Calculated properties

We ran HSE12s on SrPtAgGa2 (P4/nmm) and found that its calculated Eg is 0.00 eV.
In experiments on undoped CuInTe2 (I-42d), the band gap is 0.95 eV. When substitutional silver on the copper site in chalcopyrite copper indium telluride (1-in-8 replacement) is calculated with HSE06, the calculated largest Eg near the Fermi energy is 1.025 eV and the calculated highest occupied to lowest unoccupied eigenvalue gap is 1.025 eV.
When ordered W₁.₅Mo₀.₅Cr (101) (P4/mmm) (slab thickness = 11.6 Å) is calculated with r²SCAN, the density of states within about 0.2 eV of the Fermi energy is 0.829 states/eV per atom.
We ran LDA on a neutral N interstitial in Ni6In2C (P4/mmm) (36-atom cell) (remark: doubtful: the cell's symmetry or starting geometry may have kept it from a lower structure) and found that its density of states within about 0.4 eV of the Fermi energy is 0.651 states/eV per atom.
When La₂Sb (101) (P4/nmm) (slab thickness = 16.4 Å) is calculated with HSE03, the density of states within about 0.2 eV of the Fermi energy is 1.055 states/eV per atom.
We ran HSE06 on substitutional iodine on the sulfur site in Sc₄PSe₂S (P2/m) (1-in-4 replacement) and found that its energy of substitution is 3.55 eV.
When NiAuSn₂ (001) (Pmmn) (slab thickness = 9.0 Å) is calculated with HSE03, the vacuum work function is 4.53 eV.
We ran r²SCAN on substitutional lead on the manganese site in orthorhombic lutetium manganite (with 12.5% lead) and found that its lattice parameter along the a axis is 5.828 Å, its cell parameter along the b axis is 7.432 Å, its cell length c is 5.253 Å, its average nearest-neighbor distance at the 6-coordinate dopant site is 2.352 Å and its volumetric strain based on volume per atom is 3.940 %.
We ran r²SCAN+rVV10 on a neutral selenium vacancy defect (site 1 of 2) in ordered PbSe₀.₃₇₅Te₀.₆₂₅ (P4̄m2) (relative to the pure elements, supercell of 32 atoms) and found that its ΔEf is 2.76 eV.
When substitutional tin on the bismuth site in Ca₂ScBiO₆ (P2₁/c) (1-in-4 replacement) is calculated with PBEsol, the net spin magnetic moment per cell is 1 μ_B and the maximum spin magnetic moment on a single atom is 0.118 μ_B.
When a neutral hafnium vacancy defect (site 1 of 4) in a sheet of Hf₄TiSSe₉ (supercell size: 30 atoms) is calculated with PBEsol+SOC (remark: doubtful), the vacuum work function is 5.78 eV.
When platinum ditelluride (P6₃mc) is calculated with SG4, the density of states within about 0.2 eV of the Fermi energy is 0.349 states/eV per atom.
We ran r²SCAN on substitutional gold on the copper site (next to 3 In and 6 Y) in YCuIn (P31m) (1-in-9 replacement) and found that its density of states within about 0.4 eV of the Fermi energy is 0.414 states/eV per atom.
When Mn₅Fe₂ (001) (C2/c) (slab thickness = 12.5 Å) is calculated with PBEsol (remark: doubtful), the average nearest-neighbor distance is 2.361 Å, the vertical distance between the film's topmost and bottommost nuclei is 11.96 Å and the min. internuclear distance is 2.330 Å.
We ran r²SCAN on substitutional ruthenium on the iridium site in Ti₂IrSi₂ (C2/m) (1-in-6 replacement) and found that its lattice parameter along the a axis is 9.711 Å, its cell parameter along the b axis is 3.869 Å, its cell length c is 8.991 Å, its average nearest-neighbor distance at the 4-coordinate dopant site is 2.344 Å and its volumetric strain based on volume per atom is -0.035 %.
When MgZn₂F₆ (P3̄1m) is calculated with SevenNet-0 (machine-learned potential), the average volume per atom is 11.7 Å³ per atom.
We ran PBEsol on ordered Cd₀.₄Hg₀.₆Te (Imm2) and found that its compression modulus is 42 GPa.
When a neutral antimony-on-arsenic antisite defect (site 2 of 2) in Ga₆PAs₂Sb₃ (Cm) (relative to the pure elements, supercell of 36 atoms) is calculated with GAM (remark: doubtful: it includes the strain energy of another functional's geometry), the ΔEf is 0.75 eV.
We ran HSE06 on CrB-type nickel monoboride and found that its density of states within about 0.4 eV of the Fermi energy is 0.196 states/eV per atom.
When a (001) surface slab of RhPt₃In (thickness ≈ 8 Å, indexed as {110} in the underlying tetragonal cell, Cd substituted for the outermost In) is calculated with r²SCAN, the vacuum work function is 5.05 eV.
When Ti₄Ni₃Ag₅Al₄ (P4̄3m) is calculated with HSE06, the average volume per atom is 15.0 Å³ per atom.
We ran r²SCAN on RhPdO₂ delafossite (101̄0) (slab thickness = 5.2 Å) and found that its average nearest-neighbor distance is 1.953 Å, its vertical distance between the film's topmost and bottommost nuclei is 4.763 Å and its min. internuclear distance is 1.866 Å.
We ran HSE06 on ZrPtGe (P63mc) and found that its calculated Eg is 0.00 eV.
When CaAlSi (I41md) is calculated with PBEsol, the enthalpy of formation is -0.40 eV atom⁻¹.